crystal & space group & system & method & remark & result & measured \\
\hline
LiYNCl & R3m & (11-20) surface, 3.5 Å film & HSE06@PBE & - & electron affinity χ 1.56 eV & - \\
YScN2 & P3m1 & Pb substituting for Y (site 1 of 3), 1 in 9 & SevenNet-l3i5 (machine-learned potential) & - & substitution energy E_sub 5.61 eV & - \\
CdSe2O5 & C2/c & (001) surface, 7.8 Å film & DFT-PBEsol & - & calculated bandgap 3.12 eV & - \\
C1 Hf1 N2 Ti2 & I4/mmm, no. 139 & - & DFT-PBEsol & - & mean atomic volume 10.4 Å³ per atom & - \\
LiBiO3 & R-3c & - & AM05 & - & calculated bandgap 0.66 eV & LiBiO3 (Pccn): optical gap 1.63 eV (diffuse reflectance) \\
Mo2 Re1 S8 W1 & Pmm2, no. 25 & neutral missing S atom (V_S) (next to 1 Mo and 2 W), 24-atom supercell, referenced to the pure elements & PET-MAD-S 1.6 (machine-learned potential) & doubtful: it includes the strain energy of another functional's geometry & energy of formation 3.20 eV & - \\
2H-MoS2 & P63/mmc, no. 194 & Fe-for-Mo substitution (Fe_Mo), site fraction 1/8 & PBE+D3(BJ) & - & substitution energy E_sub 2.84 eV & - \\
(110) zinc blende AlP surface & F-43m, no. 216 & 9.7 Å thick film & DFT-PBEsol & - & electron affinity χ 4.76 eV & - \\
Au1 Sn4 & - & film, in (001) orientation,, thickness ≈ 10 Å, In substituted for the outermost Sn & DFT-r2SCAN & - & DOS within ~0.2 eV of E_F 0.391 states/eV per atom & - \\
In2GaAs3 & P3m1 & (11-20) surface, 10.7 Å film & DFT-PBE & - & E_vac − E_VBM 4.88 eV & - \\
(101) CuAl2-type FeSn2 surface & - & 6.1 Å thick film & DFT (LDA) & not the ground state; doubtful: it includes the strain energy of another functional's geometry & γ_surf 1.16 J/m^2 & - \\
Ir3 Se5 Te1 & Cm, no. 8 & - & DFT-r2SCAN & - & mean atomic volume 20.5 Å³ per atom & - \\
W & - & - & rev-vdW-DF2 & - & mean atomic volume 15.8 Å³ per atom & volume 15.85 Å³/atom (diffraction) \\
(11-20) As2 Ga5 P3 surface & R3m, no. 160 & 7.9 Å thick film & PBEsol+D3(BJ) & - & E_vac − E_VBM 5.21 eV & - \\
Lu3ScOs8 & P3m1 & - & DFT-r2SCAN & - & mean atomic volume 17.1 Å³ per atom & - \\
In2BPSb2 & P3m1 & (11-20) surface, 6.3 Å film & DFT-PBE & - & DOS within ~0.2 eV of E_F 0.246 states/eV per atom & - \\
Mo1 Se1 Te1 & P63mc, no. 186 & Sb-for-Te substitution (Sb_Te), site fraction 1/8 & vdW-DF & doubtful: it includes the strain energy of another functional's geometry & substitution energy E_sub 1.15 eV & - \\
Hf2 S1 & P63/mmc, no. 194 & neutral missing Hf atom (V_Hf), simulation box of 24 atoms & DFT-PBEsol & - & avg. 1NN radial relaxation around the defect (+ outward, − inward) -0.004 Å; max. displacement of host atoms 0.070 Å & - \\
HfTiSi4 & C2/m & - & DFT-PBEsol & - & formation energy from the elements -0.65 eV atom⁻¹ & - \\
2H-SiC & P63mc, no. 186 & Al-for-Si substitution (Al_Si), 25% Al doping, -0.5% biaxial strain in the (0001) plane & DFT-PBEsol & doubtful & cell spin magnetic moment 0.098 Bohr magnetons; maximum site-projected spin moment 0.042 Bohr magnetons & - \\
Au2 In3 Sb1 & R3m, no. 160 & neutral Sb-on-Au antisite (Sb_Au) (next to 5 In and 3 Sb), +2% biaxial strain in the (0001) plane of the ordered structure, 24-atom supercell & DFT-PBEsol & - & avg. 1NN radial relaxation around the defect (+ outward, − inward) 0.150 Å; max. displacement of host atoms 0.181 Å & - \\
Au1 I1 & P42/ncm, no. 138 & Te-for-I substitution (Te_I), 25% Te doping, +3% biaxial strain in the (001) plane & r2SCAN+D4 & doubtful: the moment doesn't fit the electron count, so bands are partly filled on this k-mesh & cell spin magnetic moment 0.788 Bohr magnetons; maximum site-projected spin moment 0.381 Bohr magnetons & - \\
(100) Bi1 In1 surface & P4/nmm, no. 129 & 19.9 Å thick film & DFT-PBE & doubtful & DOS within ~0.2 eV of E_F 0.430 states/eV per atom & - \\
La1 O2 Rb1 & R-3m, no. 166 & - & DFT-PBE & - & mean atomic volume 20.2 Å³ per atom & volume 19.82 Å³/atom (diffraction) \\
Mn1 O1 & R-3m, no. 166 & neutral missing O atom (V_O), +4.5% biaxial strain in the (0001) plane, 32-atom supercell & DFT-PBE & - & cell spin magnetic moment 0.000 Bohr magnetons; maximum site-projected spin moment 4.077 Bohr magnetons & - \\
Hf2 O8 Ti1 Zr1 & P2, no. 3 & neutral Ti-on-Hf antisite (Ti_Hf) (site 2 of 2), simulation box of 36 atoms & DFT-PBE & - & calculated largest eigenvalue gap in the neighborhood of the Fermi level 2.680 eV; calculated energy gap between occupied and unoccupied states 2.680 eV & - \\
(001) B12 Y1 surface & Fm-3m, no. 225 & 3.7 Å thick film & PET-OMAD-S (machine-learned potential) & - & γ_surf 3.36 J/m^2 & - \\
C1 Hf3 N2 & P-3m1, no. 164 & - & DFT (LDA) & - & formation energy from the elements -1.84 eV atom⁻¹ & - \\
Al1 Au1 Ni2 Sb2 & R3m, no. 160 & Sn-for-Sb substitution (Sn_Sb) (4-fold site), site fraction 1/8 & DFT-r2SCAN & - & DOS within ~0.4 eV of E_F 0.382 states/eV per atom & - \\
(11-20) Cd1 Hg1 Se2 surface & P3m1, no. 156 & 8.8 Å thick film & DFT-PBE & - & E_vac − E_VBM 5.65 eV & - \\
Br4 Mg1 Zn1 & C2/m, no. 12 & 2D sheet, 1-layer & PBEsol+D3(BJ) & doubtful: it includes the strain energy of another functional's geometry & formation energy from the elements -1.35 eV atom⁻¹ & - \\
Cr1 Ge1 Te3 & R-3, no. 148 & - & DFT (LDA) & - & electron band mass 0.33 m0 & - \\